Q: What does DFT (r2SCAN) give for NaZn4As3 in R-3m, #166?
A: The compression modulus is 50 GPa.

Task: estimate the r2SCAN+U result for U5O13 in Pbcm, #57.
Answer: compression modulus 146 GPa

Task: estimate the DFT (r2SCAN) result for Cs2TlRhF6 in Fm-3m, #225.
Answer: compression modulus 41 GPa

Q: What does DFT (r2SCAN) give for NaGaGe in P63/mmc, #194?
A: The compression modulus is 37 GPa.

Task: estimate the DFT (r2SCAN) result for Hf2W3Re in P63/mmc, #194.
Answer: compression modulus 243 GPa

Task: estimate the r2SCAN+rVV10 result for TlLuZr3S8 in P-3m1, #164.
Answer: compression modulus 27 GPa

Q: What does r2SCAN+rVV10 give for full-Heusler Ba2AuSb?
A: The compression modulus is 37 GPa.

Task: estimate the DFT (r2SCAN) result for La3AgCd3Sn2 in P-62m, #189.
Answer: compression modulus 62 GPa

Q: What does DFT (PBE) give for ZrCr2H2 in I-4, #82 (no spin)?
A: The compression modulus is 179 GPa.

Q: What does r2SCAN+U give for Al2CrMoO6 in R3, #146?
A: The compression modulus is 233 GPa.

Q: What does DFT (r2SCAN) give for FeNiBe6 in Pmmm, #47?
A: The compression modulus is 154 GPa.

Task: estimate the DFT (r2SCAN) result for WNi2Os in Pmmn, #59.
Answer: compression modulus 305 GPa

Q: What does DFT (PBE) give for perovskite Ti3AlC?
A: The compression modulus is 154 GPa.
In the lab, it shows a bulk modulus of 140.4 GPa (powder).

Q: What does DFT (r2SCAN) give for zinc-blende CdSe in F-43m?
A: The compression modulus is 52 GPa.
As measured, CdSe (wurtzite, P63mc) has a bulk modulus of 53 GPa.

Task: estimate the DFT (r2SCAN) result for IrPt2B2 in R3m.
Answer: compression modulus 254 GPa

Task: estimate the DFT (r2SCAN) result for α-SrSi2.
Answer: compression modulus 63 GPa
In the lab, SrSi2 (P4332) shows a bulk modulus of 50.3 GPa (SrSi2 type).

Task: estimate the DFT (r2SCAN) result for LiEuSb in P63/mmc, #194.
Answer: compression modulus 35 GPa

Task: estimate the r2SCAN+rVV10 result for Na2AuBi in Cmme.
Answer: compression modulus 25 GPa

Q: What does DFT (r2SCAN) give for cubic Laves phase NbBe2?
A: The compression modulus is 159 GPa.

Q: What does DFT (r2SCAN) give for ScNiB in Pnma, #62?
A: The compression modulus is 137 GPa.

Task: estimate the DFT (r2SCAN) result for AuTiS2 in R-3m.
Answer: compression modulus 91 GPa

Task: estimate the DFT (r2SCAN) result for NaSrCu2P2 in P63/mmc, #194.
Answer: compression modulus 59 GPa

Q: What does r2SCAN+rVV10 give for Tl5Tm2Bi3Te10 in Cmcm, #63?
A: The compression modulus is 35 GPa.

Task: estimate the DFT (r2SCAN) result for Yb3CdIn2 in P-3m1, #164.
Answer: compression modulus 46 GPa

Q: What does DFT (PBE) give for Cr3As in Pm-3n, #223?
A: The compression modulus is 235 GPa.

Q: What does DFT (r2SCAN) give for ZrAsTe in Immm, #71?
A: The compression modulus is 50 GPa.

Task: estimate the r2SCAN+rVV10 result for 1T-Lu2CCl2.
Answer: compression modulus 46 GPa

Q: What does r2SCAN+rVV10 give for Li2C2O4 in P21/c?
A: The compression modulus is 57 GPa.

Task: estimate the DFT (r2SCAN) result for Ni4BeAl in P4/mmm, #123.
Answer: compression modulus 200 GPa

Q: What does r2SCAN+rVV10 give for Na2Se2 in P63/mmc?
A: The compression modulus is 27 GPa.

Task: estimate the DFT (r2SCAN) result for Th3Ni2RhAl3 in P-62m, #189 (no spin).
Answer: compression modulus 112 GPa

Q: What does DFT (PBE) give for ErTi2Ga4 in I4/mmm, #139?
A: The compression modulus is 97 GPa.